Q: What does r²SCAN give for Pt6Gd2H in R3m?
A: The volume is 16.0 Å³ per atom.

Task: estimate the r²SCAN result for HgNd8S9F8 in I4/mmm.
Answer: volume 18.4 Å³ per atom

Task: estimate the r²SCAN result for BaPd in Pm-3m.
Answer: volume 29.0 Å³ per atom

Task: estimate the GGA-PBE result for B2 CuY.
Answer: volume 21.1 Å³ per atom

Q: What does r²SCAN give for Ba2ClF3 in P-3m1?
A: The volume is 20.8 Å³ per atom.

In the lab, CsCdCl3 (Pm-3m) shows a volume of 28.12 Å³/atom (diffraction).
Task: estimate the r²SCAN+rVV10 result for CsCdCl3 in P63/mmc.
Answer: volume 29.3 Å³ per atom

Task: estimate the r²SCAN result for KHoC2O6 in C2/c.
Answer: volume 12.8 Å³ per atom

Task: estimate the r²SCAN result for perovskite yttrium orthoscandate.
Answer: volume 12.2 Å³ per atom

Task: estimate the r²SCAN+rVV10 result for PdBaAs in P6_3/mmc.
Answer: volume 25.8 Å³ per atom

Task: estimate the r²SCAN result for TiInAsO6 in P312.
Answer: volume 10.8 Å³ per atom

Task: estimate the r²SCAN result for Sn2Zn2Ni4La8H in I-42m (without spin polarization).
Answer: volume 24.9 Å³ per atom

Q: What does r²SCAN give for Al2Ir5Zr in P4/mmm?
A: The volume is 14.5 Å³ per atom.

Task: estimate the r²SCAN+rVV10 result for BeBaPH in P3m1.
Answer: volume 17.2 Å³ per atom

Q: What does r²SCAN give for InMgCsF6 in Imma?
A: The volume is 16.8 Å³ per atom.

Task: estimate the r²SCAN result for SrSnS3 in Pnma.
Answer: volume 23.0 Å³ per atom

Task: estimate the r²SCAN+rVV10 result for K3Cu3Se2S in Cmcm.
Answer: volume 22.7 Å³ per atom